{"formula": "orthorhombic Na3TaSe3Te", "sg": "Cmc21", "xc": "DFT-HSE06", "formation energy [eV/atom]": -1.0}
{"formula": "cubic BiTe (bismuth telluride)", "sg": "Fm-3m", "case": "under biaxial strain of +0.75% in the (001) plane", "xc": "PET-OMat-S (machine-learned potential)", "volume [Å³/atom]": 34, "experiment": "unstrained BiTe (Fm-3m): volume = 33.85 Å³/atom (diffraction)"}
{"formula": "hexagonal VNiSi (vanadium nickel silicide)", "sg": "P63/mmc", "xc": "rSCAN", "remark": "doubtful: it includes the strain energy of another functional's geometry", "energy relative to the Pnma structure [meV/atom]": 104.5}
{"formula": "Co3Ni2AgIn2", "sg": "R3m", "xc": "DFT-PBEsol", "volume [Å³/atom]": 13}
{"formula": "monoclinic CoCuInSb (cobalt copper indium antimonide)", "sg": "P2/m", "case": "at the lattice parameters of CoAuInSb", "xc": "DFT-PBEsol", "density of states within about 0.2 eV of the Fermi level [states/eV per atom]": 0.658}
{"formula": "IF5", "sg": "Cmc21", "case": "+3% biaxial strain in the (001) plane", "xc": "HSE06+BSE", "binding energy of the lowest direct exciton [eV]": 3.011, "energy of the lowest bright exciton [eV]": 3.592, "refractive index at 589 nm with excitons": 1.591}
{"formula": "hexagonal TlCoCl3 (thallium cobalt chloride)", "sg": "P63/mmc", "case": "parallel magnetic moments", "xc": "DFT-PBEsol", "lattice constant a [Å]": 6.768, "lattice constant c [Å]": 5.679, "density [g/cm³]": 5.450, "mean distance to the nearest neighbour [Å]": 2.576, "experiment": "TlCoCl3 (P63/mmc): a = 6.907, c = 5.981 Å (X-ray powder photographs)"}
{"formula": "rhombohedral ZrNb2SiC4", "sg": "R3m", "xc": "DFT-r2SCAN", "lattice constant a [Å]": 3.151, "lattice constant c [Å]": 30.74, "density [g/cm³]": 6.656, "mean distance to the nearest neighbour [Å]": 2.183}
{"formula": "AlN", "sg": "Fm-3m", "case": "+0.75% uniaxial strain along [001]", "xc": "CHGNet 0.3.0+D3(BJ) (machine-learned potential)", "energy relative to the unstrained cell [meV/atom]": 0.465, "uniaxial stress, positive in tension [GPa]": 2.404}
{"formula": "V2S3", "sg": "R-3c", "xc": "PBEsol+DMFT", "largest lasting moment of a d shell in the paramagnet [μB]": 0.819, "largest instantaneous moment of a d shell [μB]": 2.009, "mass enhancement of the quasiparticles": 2.042}
{"formula": "NaPbCoH6", "sg": "Cm", "xc": "DFT-r2SCAN", "remark": "doubtful", "electron effective mass [m_e]": 0.83}
{"formula": "orthorhombic Ag2GeSSe2", "sg": "Cmc21", "case": "under biaxial strain of +1.2% in the (001) plane", "xc": "DFT-r2SCAN", "energy relative to the unstrained cell [meV/atom]": 1.522, "mean in-plane stress, positive in tension [GPa]": 0.873}